First-principles data

* zirconium carbosulfide (R-3m): the learned potential PET-MAD, at its own relaxed structure and not DFT's V_0 (MLIP-relaxed structure) 15.57 Å^3/atom, E_f (MLIP energies, MLIP-relaxed geometries) -1.526 eV/atom, ML-potential decomposition energy (negative if stable, all structures relaxed with the same potential) 31 meV/atom [observed: Zr2CS (P63/mmc): volume 15.12 Å³/atom (diffraction)]
* BaBr4Tl2 (Cmcm): the learned potential PET-MAD, at its own relaxed structure and not DFT's V_0 (MLIP-relaxed structure) 37.21 Å^3/atom, E_f (MLIP energies, MLIP-relaxed geometries) -1.644 eV/atom, ML-potential decomposition energy (negative if stable, all structures relaxed with the same potential) 23 meV/atom
* NZnZr2 (P6_3/mmc): the learned potential PET-MAD, at its own relaxed structure and not DFT's V_0 (MLIP-relaxed structure) 16.07 Å^3/atom, E_f (MLIP energies, MLIP-relaxed geometries) -1.081 eV/atom, ML-potential decomposition energy (negative if stable, all structures relaxed with the same potential) 124 meV/atom
* AuBiTh (P4/nmm): the learned potential PET-MAD, at its own relaxed structure and not DFT's V_0 (MLIP-relaxed structure) 28.28 Å^3/atom, E_f (MLIP energies, MLIP-relaxed geometries) -0.682 eV/atom, ML-potential decomposition energy (negative if stable, all structures relaxed with the same potential) 47 meV/atom
* AsCdIn4Rb2 (P4mm): the learned potential PET-MAD, at its own relaxed structure and not DFT's V_0 (MLIP-relaxed structure) 31.00 Å^3/atom, E_f (MLIP energies, MLIP-relaxed geometries) -0.324 eV/atom, ML-potential decomposition energy (negative if stable, all structures relaxed with the same potential) 38 meV/atom
* BaBi2Sb (P4/mmm): the learned potential PET-MAD, at its own relaxed structure and not DFT's V_0 (MLIP-relaxed structure) 32.87 Å^3/atom, E_f (MLIP energies, MLIP-relaxed geometries) -0.526 eV/atom, ML-potential decomposition energy (negative if stable, all structures relaxed with the same potential) 124 meV/atom